First-principles data

Calculations on NaLaRuH6 [No. 216] with evGW0@r2SCAN yield a calculated smallest direct gap of 4.059 eV.
Calculations on Na2HfBr6 [No. 12] with DD-RSH-CAM+SOC yield a calculated smallest direct gap of 5.754 eV.
Calculations on PdPbF6 [No. 148] (+1% biaxial strain in the (0001) plane) with GW (G0W0 from HSE06) yield a calculated smallest direct gap of 5.653 eV.
Calculations on montroydite (HgO) (+2% biaxial strain in the (001) plane, other dimensions held) with HISS yield a calculated smallest direct gap of 3.696 eV.
Calculations on In3GaSe3S [Cm] with HSE06+D3(BJ) yield a calculated smallest direct gap of 1.353 eV.
Calculations on NbN [I41md] with PBE0 yield a calculated smallest direct gap of 1.799 eV.
Calculations on RbKAuAs [No. 11] (-2.25% biaxial strain in the (010) plane) with SG4 yield a calculated smallest direct gap of 0.889 eV.
With WC, we obtain for NaScBi2O6 [R3] (+1.5% biaxial strain in the (0001) plane) a calculated smallest direct gap of 0.710 eV.
Calculations on AlB5P5As [No. 6] with r2SCAN+D3(BJ) (remark: doubtful: the gap is so narrow that the bands may be crossed or inverted) yield a calculated smallest direct gap of 0.268 eV.
With r2SCAN, we obtain for BeZn4S5 [No. 119] (+1.2% biaxial strain in the (001) plane) a calculated smallest direct gap of 3.083 eV.
Calculations on CdZn4S4Se [Imm2] (on the lattice of MgZn4S4Se) with HISS+SOC yield a calculated smallest direct gap of 3.176 eV.
Calculations on GaAlPAs [No. 160] (on the lattice of InAlPAs) with HSE06 yield a calculated smallest direct gap of 1.398 eV.
Calculations on tetragonal SiS2 (+2.25% uniaxial strain along [110]) with HSE06 yield a calculated smallest direct gap of 4.417 eV.
With HSE06, we obtain for HgCd4SeTe4 [No. 160] (+1.5% biaxial strain in the (0001) plane) a calculated smallest direct gap of 0.782 eV.
Calculations on ordered SrTe0.25Se0.75 [No. 47] with PBEsol yield a calculated smallest direct gap of 1.798 eV.
With r2SCAN+D4, we obtain for α-B [No. 166] (+1.2% biaxial strain in the (0001) plane) a calculated smallest direct gap of 2.249 eV. As measured, B (amorphous) has a smallest direct gap of 1.38 eV (film, from spectral dependence of imaginary permittivity, optical constants).
With mTASK, we obtain for SrB2PtO6 [No. 148] (+2% biaxial strain in the (11-20) plane) a calculated smallest direct gap of 3.136 eV.
With HSE06, we obtain for Li3MoO3F3 [R3] (at 1.5 GPa) a calculated smallest direct gap of 5.766 eV.
With HSE06, we obtain for NaIF2 [No. 194] a calculated smallest direct gap of 1.857 eV.
With HISS, we obtain for CaGeO3 perovskite [No. 62] (+1% uniaxial strain along [001], other dimensions held) a calculated smallest direct gap of 4.745 eV.
Calculations on HgIn4As4Te [No. 160] with HISS yield a calculated smallest direct gap of 0.400 eV and a hole mass (harmonic mean over directions) of 0.108 m_e.
Calculations on Cd2SrBr6 [P-62m] with HSE06 yield a calculated smallest direct gap of 2.171 eV.
With HSE06, we obtain for MgCdSn2As4 [No. 82] a calculated smallest direct gap of 0.776 eV and a hole mass (harmonic mean over directions) of 0.138 m_e.
With optB86b-vdW, we obtain for BaPbF6 [No. 166] (on the lattice of BaMoF6) a calculated smallest direct gap of 3.323 eV.
With HISS+SOC, we obtain for In5Al2As4P3 [No. 160] a calculated smallest direct gap of 1.261 eV.
With HSE06, we obtain for Sr3Hf2PbO9 [P-3m1] a calculated smallest direct gap of 5.135 eV.
With revM06, we obtain for ThSeF2 [Pmmn] a calculated smallest direct gap of 5.096 eV.
With HSE06, we obtain for Fe2BiSbO8 [Immm] a calculated smallest direct gap of 2.260 eV and a largest spin moment on one atom of 4.200 μB.
Calculations on Cd4SnGeO8 [C2/m] (+1.5% biaxial strain in the (010) plane, other dimensions held) with HSE06 yield a calculated smallest direct gap of 1.802 eV, an energy relative to the unstrained cell of 6.011 meV/atom and a mean in-plane stress, positive in tension of 4.681 GPa.
Calculations on zircon-type ScVO4 [No. 141] (at 8 GPa) with HSE06 yield a calculated smallest direct gap of 4.312 eV. Experimentally, ScVO4 (I41/amd) at ambient pressure has an optical gap of 3.49 eV (77 K, lowest band of the luminescence excitation spectrum).
Calculations on K2ScSbTe3S [No. 6] (-2.4% uniaxial strain along [001]) with HSE06 yield a calculated smallest direct gap of 2.023 eV.
Calculations on zinc-blende AlN (-0.75% uniaxial strain along [111]) with GW (G0W0 from HSE06) yield a calculated smallest direct gap of 6.494 eV. In experiments on AlN (F-43m), the smallest direct gap is 5.93 eV (film, spectroscopic ellipsometry).